{"compound": "YIn2BiTe4", "space_group": "No. 10", "method": "GGA-PBEsol", "Poisson's ratio (Hill)": 0.259, "aggregate compressional wave velocity V_P [km s⁻¹]": 3.039, "polycrystalline shear wave velocity [km s⁻¹]": 1.733, "Debye characteristic temperature from elastic data [K]": 180.1}
{"compound": "TaPt2", "space_group": "Fd-3m", "system": "on the lattice of TaCo2", "method": "GGA-PBEsol", "Poisson's ratio (Hill)": 0.330, "aggregate compressional wave velocity V_P [km s⁻¹]": 7.334, "polycrystalline shear wave velocity [km s⁻¹]": 3.694, "Debye characteristic temperature from elastic data [K]": 535.8}
{"compound": "Kr", "space_group": "No. 225", "system": "at p = 4 GPa", "method": "r2SCAN+D3(BJ)", "Poisson's ratio (Hill)": 0.317}
{"compound": "LiMgPtSb", "space_group": "No. 216", "method": "r²SCAN", "Poisson's ratio (Hill)": 0.340, "aggregate compressional wave velocity V_P [km s⁻¹]": 4.044, "polycrystalline shear wave velocity [km s⁻¹]": 1.990, "Debye characteristic temperature from elastic data [K]": 258.6}
{"compound": "Cs2TlCrF6", "space_group": "No. 225", "method": "LDA+U", "Poisson's ratio (Hill)": 0.343, "aggregate compressional wave velocity V_P [km s⁻¹]": 3.583, "polycrystalline shear wave velocity [km s⁻¹]": 1.751, "Debye characteristic temperature from elastic data [K]": 224.2}
{"compound": "CaPbCu4O6", "space_group": "No. 11", "method": "GGA-PBEsol", "Poisson's ratio (Hill)": 0.348, "aggregate compressional wave velocity V_P [km s⁻¹]": 3.943, "polycrystalline shear wave velocity [km s⁻¹]": 1.902, "Debye characteristic temperature from elastic data [K]": 270.5}
{"compound": "double perovskite Ba2CdWO6", "method": "r²SCAN", "Poisson's ratio (Hill)": 0.303, "aggregate compressional wave velocity V_P [km s⁻¹]": 5.361, "polycrystalline shear wave velocity [km s⁻¹]": 2.849, "Debye characteristic temperature from elastic data [K]": 386.8}
{"compound": "C15 HfW2", "system": "cell parameters taken from TaW2", "method": "GGA-PBEsol", "Poisson's ratio (Hill)": 0.328, "aggregate compressional wave velocity V_P [km s⁻¹]": 4.929, "polycrystalline shear wave velocity [km s⁻¹]": 2.494, "Debye characteristic temperature from elastic data [K]": 323.5}
{"compound": "VRuCoNi", "space_group": "No. 47", "method": "GGA-PBEsol", "Poisson's ratio (Hill)": 0.276, "aggregate compressional wave velocity V_P [km s⁻¹]": 6.806, "polycrystalline shear wave velocity [km s⁻¹]": 3.784, "Debye characteristic temperature from elastic data [K]": 555.6}
{"compound": "rock-salt RbCl", "space_group": "Fm-3m", "expt.": "Poisson's ratio = 0.268 (298.15 K), longitudinal speed of sound = 3.07 km/s (rock salt, 298 K, Hill average from single-crystal stiffnesses, ultrasonic pulse), transverse speed of sound = 1.658 km/s (isotropic speed), Debye temperature = 169 K (from elastic constants at 4.2 K)", "method": "vdW-DF2", "Poisson's ratio (Hill)": 0.280, "aggregate compressional wave velocity V_P [km s⁻¹]": 3.754, "polycrystalline shear wave velocity [km s⁻¹]": 2.075, "Debye characteristic temperature from elastic data [K]": 208.1}
{"compound": "Mg4La4CdHg3In4", "space_group": "No. 215", "system": "cell parameters taken from Mg4La4Zn3CdIn4", "method": "r²SCAN", "Poisson's ratio (Hill)": 0.384, "aggregate compressional wave velocity V_P [km s⁻¹]": 3.385, "polycrystalline shear wave velocity [km s⁻¹]": 1.470, "Debye characteristic temperature from elastic data [K]": 169.3}
{"compound": "Sr3CdO4", "space_group": "No. 221", "method": "PBEsol+U", "Poisson's ratio (Hill)": 0.255, "aggregate compressional wave velocity V_P [km s⁻¹]": 5.592, "polycrystalline shear wave velocity [km s⁻¹]": 3.206, "Debye characteristic temperature from elastic data [K]": 422.1}
{"compound": "Cs2TaBr6", "space_group": "No. 225", "method": "GGA-PBEsol", "Poisson's ratio (Hill)": 0.262, "aggregate compressional wave velocity V_P [km s⁻¹]": 2.021, "polycrystalline shear wave velocity [km s⁻¹]": 1.147, "Debye characteristic temperature from elastic data [K]": 117.8}
{"compound": "TiFe2Si", "space_group": "Fm-3m", "method": "r²SCAN", "Poisson's ratio (Hill)": 0.224, "aggregate compressional wave velocity V_P [km s⁻¹]": 8.325, "polycrystalline shear wave velocity [km s⁻¹]": 4.964, "Debye characteristic temperature from elastic data [K]": 729.7}
{"compound": "CaTiIrAl", "space_group": "No. 216", "method": "N12", "Poisson's ratio (Hill)": 0.319, "aggregate compressional wave velocity V_P [km s⁻¹]": 5.021, "polycrystalline shear wave velocity [km s⁻¹]": 2.590, "Debye characteristic temperature from elastic data [K]": 339.0}
{"compound": "ScP", "space_group": "No. 225", "system": "cell parameters taken from GaP", "method": "GGA-PBEsol", "Poisson's ratio (Hill)": 0.279, "aggregate compressional wave velocity V_P [km s⁻¹]": 8.076, "polycrystalline shear wave velocity [km s⁻¹]": 4.472, "Debye characteristic temperature from elastic data [K]": 583.2}
{"compound": "Ba2CaSeO6", "space_group": "No. 225", "method": "GGA-PBEsol", "Poisson's ratio (Hill)": 0.255, "aggregate compressional wave velocity V_P [km s⁻¹]": 6.047, "polycrystalline shear wave velocity [km s⁻¹]": 3.468, "Debye characteristic temperature from elastic data [K]": 480.3}
{"compound": "Sc4PbTe3", "space_group": "No. 221", "method": "r²SCAN", "Poisson's ratio (Hill)": 0.260, "aggregate compressional wave velocity V_P [km s⁻¹]": 4.361, "polycrystalline shear wave velocity [km s⁻¹]": 2.482, "Debye characteristic temperature from elastic data [K]": 278.0}
{"compound": "Sc3Ni2Cd", "space_group": "No. 123", "method": "HSEsol", "Poisson's ratio (Hill)": 0.265, "aggregate compressional wave velocity V_P [km s⁻¹]": 5.369, "polycrystalline shear wave velocity [km s⁻¹]": 3.035, "Debye characteristic temperature from elastic data [K]": 388.9}
{"compound": "A15 V3Au", "method": "r²SCAN", "Poisson's ratio (Hill)": 0.324, "aggregate compressional wave velocity V_P [km s⁻¹]": 5.573, "polycrystalline shear wave velocity [km s⁻¹]": 2.846, "Debye characteristic temperature from elastic data [K]": 392.3}
{"compound": "NaBaCdSb", "space_group": "No. 216", "method": "GGA-PBEsol", "Poisson's ratio (Hill)": 0.308, "aggregate compressional wave velocity V_P [km s⁻¹]": 2.900, "polycrystalline shear wave velocity [km s⁻¹]": 1.527, "Debye characteristic temperature from elastic data [K]": 161.4}
{"compound": "WPt7", "space_group": "Fm-3m", "method": "GGA-PBEsol", "Poisson's ratio (Hill)": 0.366, "aggregate compressional wave velocity V_P [km s⁻¹]": 4.417, "polycrystalline shear wave velocity [km s⁻¹]": 2.030, "Debye characteristic temperature from elastic data [K]": 275.7}
{"compound": "A15 Mo3Sn", "method": "r²SCAN", "Poisson's ratio (Hill)": 0.292, "aggregate compressional wave velocity V_P [km s⁻¹]": 6.110, "polycrystalline shear wave velocity [km s⁻¹]": 3.314, "Debye characteristic temperature from elastic data [K]": 431.9}
{"compound": "rock-salt ZnS", "space_group": "Fm-3m", "expt.": "ZnS (F-43m): Poisson's ratio = 0.28 (Cleartran grade), longitudinal speed of sound = 5.4 km/s (from the elastic moduli and density); ZnS (cubic, F-43m): Debye temperature = 315 K (300 K); ZnS (sphalerite, F-43m): transverse speed of sound = 2.56 km/s (mean value for mineral)", "method": "HSE", "Poisson's ratio (Hill)": 0.267, "aggregate compressional wave velocity V_P [km s⁻¹]": 5.790, "polycrystalline shear wave velocity [km s⁻¹]": 3.264, "Debye characteristic temperature from elastic data [K]": 425.8}